We ran PBE+D3 on hexagonal Ba$_{3}$N [P6$_{3}$/mcm] (-0.5% uniaxial strain along [0001]) and found that its cell volume per atom is 45 Å³ per atom.

We ran DFT (PBEsol) on tetragonal YVO$_{4}$ [I4$_{1}$/amd] and found that its unit-cell edge length a is 7.108 Å, its c is 6.246 Å, its mass per unit volume is 4.290 g/cc, its mean NN distance is 1.806 Å, its minimum first-shell coordination distance d$_{min}$ of V is 1.710 Å and its distance from V to its farthest first-shell neighbor is 1.710 Å. Experimentally, YVO4 (I41/amd) has a = 7.116, c = 6.287 Å (powder XRD) and a density of 4.22 g/cm³ (298 K).

We ran rSCAN on rhombohedral TaVCN [R3m] (remark: doubtful: it includes the strain energy of another functional's geometry) and found that its E$_{form}$ is -0.9 eV per atom.

When Ba3HfPb2O9 [P4/mmm] is calculated with MACE-MPA-0 (machine-learned potential), the bulk elastic modulus is 118 GPa.

When Sc2InN3 [Immm] is calculated with DFT (PBE), the Hill shear modulus is 117.7 GPa and the E$_{Hill}$ is 291.0 GPa.

When a two-dimensional structure of VSnS$_{2}$Se$_{2}$ (+1.5% uniaxial strain in its plane, at right angles to a shortest lattice vector) is calculated with DFT (PBE), the net magnetization is 0.1 μ_B/atom.

We ran DFT (PBE) on rhombohedral VOF [R$\bar{3}$m] and found that its calculated VBM–CBM gap is 0.9 eV.

We ran MACE-MPA-0 (machine-learned potential) on trigonal Zr$_{10}$AlPb$_{6}$Sn [P$\bar{3}$1m] and found that its elastic modulus C$_{44}$ is 56.41 GPa, its VRH Poisson's ratio is 0.264, its polycrystalline longitudinal sound velocity is 4.513 km/s, its transverse sound velocity v$_{t}$ of the polycrystalline aggregate is 2.555 km/s and its elastic Debye temperature θ$_{D}$ is 297.6 K.

We ran r2SCAN meta-GGA on tetragonal ReMoO$_{6}$ [P4mm] and found that its DOS within ~0.2 eV of E$_{F}$ is 0.178 states/eV per atom, its Hill shear modulus is 97.80 GPa, its E$_{Hill}$ is 251.2 GPa, its elastic modulus C$_{11}$ is 362.5 GPa, its elastic modulus C$_{12}$ is 220.6 GPa and its elastic modulus C$_{13}$ is 113.3 GPa.

We ran DFT (PBEsol) on cubic TaW$_{3}$ [Pm$\bar{3}$n] (remark: doubtful) and found that its DOS within ~0.2 eV of E$_{F}$ is 0.662 states/eV per atom.

We ran DFT (PBE) on trigonal ordered Ga$_{0.5}$Al$_{0.5}$N [P3m1] and found that its cell volume per atom is 11 Å³ per atom.

When orthorhombic ordered Si$_{0.125}$Ge$_{0.875}$ [Pmm2] is calculated with Tersoff (force field), the cell volume per atom is 22 Å³ per atom.

We ran PBE+D3(BJ) on Ga₄S₂SeTe [P3m1, No. 156] (-2% uniaxial strain along [1-100]) and found that its cell volume per atom is 24 Å³ per atom.

We ran DFT (PBEsol) on a two-dimensional structure of ordered Sn$_{0.5}$Ge$_{0.5}$Se (+1.2% biaxial strain in its plane) (remark: doubtful) and found that its conduction band minimum below the vacuum level is 3.7 eV.

When trigonal CuGeSb$_{2}$S$_{5}$ [P3m1] is calculated with DFT-LDA, the DOS within ~0.2 eV of E$_{F}$ is 0.461 states/eV per atom.

We ran DFT (PBEsol) on orthorhombic Ge$_{5}$Si [Imm2] (-2% uniaxial strain along [100]) and found that its strain energy E$_{s}$ is 3.821 meV per atom and its tension-positive uniaxial stress is -2.752 GPa.